First-principles data

| Compound | Symmetry | Case | Method | Remark | Result | expt. |
|---|---|---|---|---|---|---|
| PbCdSSe | #160 | - | GGA-PBEsol | - | unit-cell parameter a 3.981 Å; unit-cell parameter c 20.98 Å; mass density 7.450 g/cc; avg. NN distance rNN 2.816 Å; closest atom–atom distance 2.719 Å | - |
| NiMoP2 | P63/mmc | neutral P vacancy, 32-atom cell | DFT-LDA | - | density of states within about 0.4 eV of the Fermi energy 0.407 states/eV per atom | - |
| SrLaGe4 | #191 | - | PET-OMat-S (machine-learned potential) | - | average volume per atom 25.4 Å³/atom | - |
| potassium hexachloropalladate | #225 | (111) surface, 11.5 Å film | GGA-PBE | - | ionization potential 6.86 eV | - |
| ordered Si0.5Sn0.5 | #156 | Sb dopant on a Sn site (next to 3 Si and 1 Sn), 1 in 12 | GGA-PBEsol | - | density of states within about 0.4 eV of the Fermi energy 0.252 states/eV per atom | - |
| SnGeSb2Te5 | #8 | (010) surface, 12.2 Å film | r2SCAN+rVV10 | - | electron affinity (EA) 4.02 eV | - |
| Pd2SiGe | Pmc21 | (010) surface, 18.5 Å film | PET-MAD-S 1.6 (machine-learned potential) | - | specific surface energy 1.53 J m-2 | - |
| CaAsTe3 | #148 | free-standing 2D crystal, 3 layers | PBE+D3(BJ) | - | avg. NN distance rNN 2.695 Å; thickness between the outermost atoms 18.18 Å; mean layer spacing 7.158 Å | - |
| WMo2S4Se2 | #8 | - | HSE06@PBE | - | calculated electronic band gap 1.25 eV | - |
| Zr3Ge3N8 | #5 | neutral vacant Ge site (site 2 of 2), 28-atom cell, from the pure elements | SCAN | doubtful: it includes the strain energy of another functional's geometry | formation energy 5.05 eV | - |
| PtAl | #123 | (110) surface, 13.7 Å film | GGA-PBEsol | - | work function 5.01 eV | - |
| Al2InGa3As6 | P31m | - | PET-OMAD-S+D3(BJ) (machine-learned potential) | - | enthalpy of formation -0.26 eV atom⁻¹ | - |
| ordered Ta0.5Nb0.5C | #123 | - | r2SCAN+SOC | - | average volume per atom 11.2 Å³/atom | - |
| ordered Ga0.5Al0.5As0.5Sb0.5 | #8 | (010) surface, 10.5 Å film | HSE06@PBE | - | electron affinity (EA) 3.82 eV | - |
| ordered Cd0.25Mg0.75O | #38 | - | MACE-MPA-0 (machine-learned potential) | - | shear modulus (VRH average) 30.91 GPa; VRH-averaged elastic modulus E 83.18 GPa; ω_max(Γ) of the simulation cell 567.3 1/cm; ν_VRH 0.346; longitudinal wave velocity of the polycrystalline aggregate 5.938 km s⁻¹; polycrystalline transverse sound velocity 2.884 km s⁻¹ | - |
| LiGaS2 | P-3m1 | (10-10) surface, 18.3 Å film | PW91 | - | ionization potential 6.32 eV | - |
| PdRu3 | #221 | (111) surface, 8.7 Å film | GGA-PBE | - | work function 5.03 eV | - |
| TaWO4 | #65 | Br dopant on an O site (next to 2 Ta and 1 W), 6.25% Br | r2SCAN meta-GGA | doubtful: a reported test of magnetic order or of stability may not show what is said of it | density of states within about 0.4 eV of the Fermi energy 0.429 states/eV per atom | - |
| rutile-type rhodium dioxide | - | F dopant on an O site, 6.25% F | r2SCAN meta-GGA | - | unit-cell parameter a 4.506 Å; unit-cell parameter c 3.100 Å; mean dopant–neighbour distance over the 3 closest atoms 2.066 Å; per-atom volume change ΔV/V0 1.057 % | - |
| C15 NbCo2 | Fd-3m | - | GGA-PBE | - | density of states within about 0.4 eV of the Fermi energy 1.586 states/eV per atom | - |
| Cd2HgTe3 | #119 | (100) surface, 7.1 Å film | HSE06@PBE | - | electron affinity (EA) 3.83 eV | - |
| ordered Sn3Si6.5Ge10.5Al | #8 | close pair | r2SCAN meta-GGA | - | E_int of the pair (< 0 for attraction) 0.405 eV | - |
| GeBiSbTe4 | R3m | sheet, 1 layer | HSE06 hybrid DFT | doubtful | electron affinity (EA) 4.09 eV | - |
| TiNbCo4 | #216 | Mo dopant on a Nb site, 1 in 4 | SevenNet-l3i5 (machine-learned potential) | - | substitution energy E_sub 0.30 eV | - |
| B2 CoFe | - | (110) surface, 11.9 Å film | MACE-MPA-0 (machine-learned potential) | - | specific surface energy 2.43 J m-2 | - |
| ReNCl4 | I4 | O substituting for N, 1 in 4 | HSE06 hybrid DFT | - | calculated electronic gap between occupied and empty levels 1.036 eV; net spin magnetic moment per cell 0.998 μ_B; highest spin magnetic moment among all atomic sites 0.797 μ_B | - |
| magnesia | #225 | - | r2SCAN+rVV10 | - | calculated minimum vertical band gap 5.706 eV | band gap 7.8 eV |
| Si2CGe | #160 | (11-20) surface, 10.0 Å film | SevenNet-l3i5 (machine-learned potential) | - | specific surface energy 0.65 J m-2 | - |
| Pd6GeSi2 | #143 | neutral vacant Si site (site 2 of 2), 27-atom cell, from the pure elements | AM05 | doubtful: it includes the strain energy of another functional's geometry | formation energy 3.47 eV | - |
| WTiSi2 | P-6m2 | (010) surface, 7.4 Å film | r2SCAN meta-GGA | - | calculated electronic band gap 0.00 eV | - |
| ordered GaP0.2As0.4Sb0.4 | #44 | (100) surface, 4.2 Å film | GGA-PBE | - | electron affinity (EA) 3.84 eV | - |
| CoCu2 | I4/mmm | - | MEAM (force field) | - | elastic stiffness c44 79.16 GPa; ν_VRH 0.328; longitudinal wave velocity of the polycrystalline aggregate 5.238 km s⁻¹; polycrystalline transverse sound velocity 2.651 km s⁻¹; Debye temperature (elastic) 389.9 K | - |